DFT results

bond-order (force field) gives trigonal ZnCdTe2 (zinc cadmium telluride) (P3m1, trigonal) (-0.75% uniaxial strain parallel to [11-20]) a strain energy Es of 0.002 meV/atom and a uniaxial stress σ (positive in tension) of -0.185 GPa. DFT (r2SCAN) gives TiNbN2 (P4/mmm) (-0.5% uniaxial strain along [110]) a calculated band gap Eg of 0.00 eV. DFT (LDA) predicts that BaSrHf2O6 (Amm2) (+1% biaxial strain in the (001) plane) (remark: doubtful) has an orientationally averaged effective hole mass (harmonic average) of 1.345 m0. PBE0@PBE gives monoclinic InGaAl2Sb4 (indium gallium aluminum antimonide) (Pm, monoclinic) (-0.5% uniaxial strain parallel to [001]) a calculated minimum direct band gap of 1.458 eV. DFT (PBE) predicts that monoclinic HfZr3Se8 (hafnium zirconium selenide) (Pm, monoclinic) has a formation energy per atom of -1.30 eV/atom. PET-OMAD-S (machine-learned potential) predicts that monoclinic Ti4Fe2O (titanium iron oxide) (C2/m, monoclinic) (remark: without LO-TO splitting) has a highest Γ-point phonon frequency of 620 cm^-1. DFT (LDA) predicts that gray Se ((0001)-plane biaxial strain: +2%) (remark: doubtful: it relaxed to a cell whose proportions differ from the given one's by over 8%) has an atomic volume of 23.6 Å³ per atom. Measurements on unstrained Se (P3121) find a volume of 27.26 Å³/atom (diffraction). DFT (LDA) gives orthorhombic NbRu3O8 (niobium ruthenium oxide) (Cmmm, orthorhombic) (-4.5% uniaxial strain parallel to [100]) an electronic density of states near the Fermi level (within about 0.4 eV) of 0.582 states/eV per atom. GW (G₀W₀@PBE) predicts that rock-salt RbF (Fm-3m) has a calculated band gap Eg of 8.78 eV. In the lab, RbF (Fm-3m) shows a band gap of 10.35 eV (NaCl structure). DFT (r2SCAN) gives tetragonal SrBi2Ta2O9 ((001)-plane biaxial strain: -2%) an atomic volume of 13.2 Å³ per atom. Measurements on unstrained SrBi2Ta2O9 (I4/mmm) find a volume of 13.85 Å³/atom (diffraction). DFT (PBE) predicts that orthorhombic Co-Au-In compound CoAuIn2 (Cmmm, orthorhombic) ((100)-plane biaxial strain: +2%) has an atomic volume of 21.1 Å³ per atom. PET-MAD-S 1.6 (machine-learned potential) predicts that a sheet of Sc2Te3 (+2% uniaxial strain along a shortest lattice vector) has a strain energy Es of 2.538 meV/atom and a σ2D (uniaxial, tensile positive) of 1.335 N/m.